Calculated properties

[r2SCAN+rVV10] K2Na4Co2O5 (space group P42/mnm): V/N = 15 Å3/atom; vs measured: volume 15.95 Å³/atom (diffraction)
[r2SCAN meta-GGA] LiSnZr (space group P4/nmm): V/N = 21 Å3/atom
[r2SCAN meta-GGA] Sr4GeBr4 (space group C2/m): V/N = 37 Å3/atom
[r2SCAN meta-GGA] Ga4S7Sn (space group Pmn21): V/N = 24 Å3/atom; vs measured: Ga4S7Sn (Pc): volume 22.91 Å³/atom (293 K, diffraction)